With DFT-r2SCAN, we obtain for Cu$_{4}$AgU [F$\bar{4}$3m, #216] (remark: not the ground state) a theoretical band gap of 0.00 eV. Experiment gives it a band gap of 0 eV (a metal, no gap).
Calculations on AgAuLa$_{2}$Mg$_{4}$ [Pm, #6] with DFT-PBEsol yield a formation energy from the elements of -0.37 eV per atom.
Calculations on Ru$_{3}$Ni$_{4}$Co [Cmm2, #35] with DFT-PBEsol yield a mass per unit volume of 10.73 g/cm³, a mean nearest-neighbour distance of 2.478 angstrom, a length of lattice vector a of 5.110 angstrom, a b lattice parameter of 7.166 angstrom, a c-axis lattice parameter of 5.044 angstrom and an avg. NN distance at the Ru site (12 neighbors) of 2.544 angstrom.
With DFT-HSE06, we obtain for V$_{2}$Sr$_{3}$O$_{8}$ [R$\bar{3}$m, #166] (+1.5% biaxial strain in the (0001) plane) an out-of-plane strain ε$_{⊥}$ for the (0001) orientation of -0.928 %.
Calculations on Al$_{3}$Fe$_{5}$ [Cmmm, #65] (-1.5% uniaxial strain along [001]) with PET-OMat-S (machine-learned potential) yield an E$_{strained}$ − E$_{unstrained}$ of 1.845 meV atom⁻¹ and a uniaxial stress (+ tensile, − compressive) of -3.353 GPa.
With DFT-PBEsol, we obtain for α-B$_{2}$O$_{3}$ [P3$_{1}$21, #152] (started as P31) a static dielectric constant of 5.6. When B2O3 (amorphous) is measured, the static permittivity is 3.2 (trace sodium oxide impurity).
With HSE06+D3, we obtain for In$_{4}$Te$_{2}$SeS [R3m, #160] a length of lattice vector a of 4.143 angstrom, a c-axis lattice parameter of 51.94 angstrom, a mass per unit volume of 5.327 g/cm³, a mean nearest-neighbour distance of 2.711 angstrom, a shortest bond length from In to its first coordination sphere of 2.587 angstrom and a first-shell In bond distance (max.) of 2.802 angstrom.
With DD-RSH-CAM, we obtain for C6H5IN2 [P-1] a theoretical band gap of 3.43 eV.
Calculations on C$_{8}$H$_{12}$S$_{4}$ [P$\bar{1}$, #2] (at 0.5 GPa) with DFT (LDA) yield a directional harmonic mean hole mass ⟨1/m$_{h}$*⟩⁻¹ of 1.925 m_e.
Calculations on ScBr$_{2}$I [C2/m, #12] with rev-vdW-DF2 yield an atomic volume of 32.9 Å³/atom.
Calculations on Cu$_{6}$NbY$_{2}$ [P6/mmm, #191] with AM05 (remark: doubtful: it includes the strain energy of another functional's geometry) yield a formation energy from the elements of 0.01 eV per atom.
With DFT-r2SCAN, we obtain for WIn$_{6}$O$_{12}$ [R$\bar{3}$, #148] (+0.8% biaxial strain in the (10-10) plane) an E$_{strained}$ − E$_{unstrained}$ of 1.100 meV atom⁻¹ and a mean in-plane stress (negative in compression) of 2.003 GPa.
With PBE0, we obtain for Ba2LaRuO6 [R-3] a theoretical band gap of 3.09 eV.
With rVV10, we obtain for BiSb5Te9 [P3m1] a min. optical phonon freq. at Γ (imag. as negative) of 16.04 cm^-1.
Calculations on MoWNbTa [Imm2, #44] with DFT-r2SCAN yield a mass per unit volume of 13.71 g/cm³, a mean nearest-neighbour distance of 2.789 angstrom, a length of lattice vector a of 6.450 angstrom, a b lattice parameter of 6.452 angstrom and a c-axis lattice parameter of 12.89 angstrom. As measured, MoWNbTa (bcc, Im-3m) has a density of 13.75 g/cm³ (as-cast, near-equiatomic).
Calculations on Bi$_{2}$PbS$_{4}$ [R$\bar{3}$m, #166] (-2% biaxial strain in the (0001) plane) with vdW-DF-C09 yield an atomic volume of 25.2 Å³/atom. As measured, unstrained Bi2PbS4 (Pnma) has a volume of 25.19 Å³/atom (diffraction).